Computed values

Crystal  Space group  System  Functional  Remark  Result  experiment
Co1 Fe1 Ni2  R3m  under 3 GPa  DFT-PBEsol  -  lattice constant a 3.920 Å; c lattice constant 19.15 Å; calculated density 9.076 g/cm^3; mean nearest-neighbour distance 2.352 Å; minimum first-shell coordination distance d_min of Co 2.295 Å; longest Co bond length in the first coordination shell 2.790 Å  -
FePt2Ni5  P4/mmm  -1.5% biaxial strain in the (001) plane  DFT-PBEsol  -  strain perpendicular to the (001) plane 1.742 %  -
ordered Ga0.5Al0.5N  P3m1  ε_biax = +2.4% in the (0001) plane  DFT (LDA)  -  volume per atom 11 A^3/atom  -
Cl2 O1 Ru1  -  2D form, biaxial in-plane strain ε = -1%  DFT-PBEsol  -  density of electronic states g(E) within roughly 0.2 eV on either side of the Fermi level 0.240 states/eV per atom  -
MoS2  -  sheet  DFT-PBEsol  without LO-TO splitting  top zone-centre optical mode 472 cm^-1  -
MoSiC2  P3m1  +3% biaxial strain in the (10-10) plane, other dimensions held  DFT-r2SCAN  -  mean nearest-neighbour distance 1.966 Å; minimum first-shell coordination distance d_min of Si 1.903 Å; longest Si bond length in the first coordination shell 2.006 Å  -
Nb2 O6 Pb1 Sn1  P4/mmm  ε_biax = +1.6% in the (100) plane  DFT-PBEsol  doubtful  ΔE vs. the undeformed cell 7.382 meV atom⁻¹  -
Sb2 Te3  R-3m  ε_biax = +0.5% in the (0001) plane  HSE06+D3(BJ)  doubtful: the step to a band edge, which was taken from another method's bands, may not hold here  calculated band gap Eg 0.0 eV  unstrained Sb2 Te3 (R-3m): band gap = 0.28 eV
Mo5B2Si (T2)  -  ε_biax = +2.4% in the (001) plane  DFT-r2SCAN  -  strain perpendicular to the (001) plane -2.198 %  -
C1 Rb2 S1 V1  P-6m2  -  DFT-PBEsol  -  calculated density 3.797 g/cm^3; mean nearest-neighbour distance 2.616 Å; lattice constant a 3.475 Å; c lattice constant 11.12 Å; ⟨d⟩ from the Rb site to its 4 NNs 3.092 Å  -
Cr4 Cs1 K1 O9  C2/m  -  DFT-r2SCAN  -  highest spin moment of any atom 2.710 μ_B  -
WReSe4  P-6m2  -  DFT (LDA)  -  density of electronic states g(E) within roughly 0.2 eV on either side of the Fermi level 0.581 states/eV per atom; highest spin moment of any atom 0.000 μ_B  -
TlSe  P63/mmc  +1% biaxial strain in the (0001) plane  DFT-r2SCAN  -  volume per atom 34 A^3/atom  unstrained TlSe (I4/mcm): volume = 28.02 Å³/atom (diffraction)
Bi3 Ga2 In1 N6  P3m1  -  optB88-vdW  doubtful: it includes the strain energy of another functional's geometry  ΔEf 0.2 eV/atom  -
C1 Ge7  C2/m  ε_biax = +0.75% in the (001) plane  DFT-PBEsol  -  volume per atom 20 A^3/atom  -
Ca1 Mg2 Sb2  P-3m1  -  DFT-PBE  -  lattice constant a 4.689 Å; c lattice constant 7.582 Å; calculated density 3.821 g/cm^3; mean nearest-neighbour distance 2.951 Å  a = 4.66, c = 7.58 Å (diffraction), density = 3.95 g/cm³ (Al2CaSi2 type, direct density measurement)
SiO2  Fd-3m  +2% biaxial strain in the (110) plane  BKS (force field)  -  ΔE vs. the undeformed cell 11.58 meV atom⁻¹; average of the two in-plane principal stresses (tension taken as positive) 5.475 GPa  -
B3 AlAs  -  -  PET-MAD-S 1.6 (machine-learned potential)  -  bulk modulus B0 68 GPa  bulk modulus = 78.1 GPa
O2 V1  I41/amd  under 3 GPa  DFT-r2SCAN  -  calculated band gap Eg 0.0 eV  O2 V1 (phase not stated) at ambient pressure: band gap = 0.67 eV (semiconducting state, below transition)
ordered NbS0.5Se1.5  P3m1  -  GFN1-xTB (tight binding)  -  lowest optical-branch frequency at the BZ center (negative for an imaginary mode) -37.26 cm^-1  -
FeCoB2  Pmc21  -  WC  -  calculated band gap Eg 0.0 eV  -
ZnCuO2  P4/mmm  -  DFT (LDA)  doubtful: it includes the strain energy of another functional's geometry  ΔEf -1.2 eV/atom  -
Ga2Al2N3P  Pm  -  PET-OMat-S (machine-learned potential)  -  ΔEf -0.6 eV/atom  -
Na2 O1  Pn-3m  keeping the Ag2O lattice  DFT-PBEsol  -  C11 48.76 GPa; C12 70.23 GPa; C44 6.82 GPa  -
TlScS2  P63/mmc  +2% biaxial strain in the (0001) plane  DFT-PBEsol  -  lattice constant a 3.803 Å; c lattice constant 14.55 Å; calculated density 5.713 g/cm^3; mean nearest-neighbour distance 2.734 Å; minimum first-shell coordination distance d_min of Sc 2.596 Å; longest Sc bond length in the first coordination shell 2.596 Å  unstrained TlScS2 (P63/mmc): a = 3.761, c = 14.942 Å (powder)
Ge1 N2 Zn1  P21/c  -  HSE06@PBE  -  calculated minimum direct energy gap 3.013 eV  Ge1 N2 Zn1 (Pna21): band gap = 3.2 eV
Ba1 Mn1 Sb2  I4/mmm  ε_biax = +0.5% in the (001) plane  DFT-PBE  -  net spin moment 0.0 μB per atom  -
ordered AlP0.5As0.5  R3m  +3% strain applied along the [0001] axis  PBE+D3(BJ)  -  calculated band gap Eg 1.3 eV  -
ordered Cd0.5Hg0.5Se0.5Te0.5  P3m1  -  Stillinger-Weber (force field)  without LO-TO splitting  top zone-centre optical mode 223 cm^-1  -
Ag2AlInTe4  I-4  -0.8% biaxial strain in the (001) plane  HSE06@PBE  -  calculated minimum direct energy gap 1.416 eV  -
Al1 Ga1 O3  Cm  -  DFT-r2SCAN  -  calculated minimum direct energy gap 4.112 eV  Al1 Ga1 O3 (alloy, R-3c): band gap = 6.45 eV (film, XPS energy-loss onset)
ordered Ge1.5Si1.5N4  C2  -  PBE+D3(BJ)  doubtful  hole conductivity effective mass (directional harmonic mean) 1.374 m0  -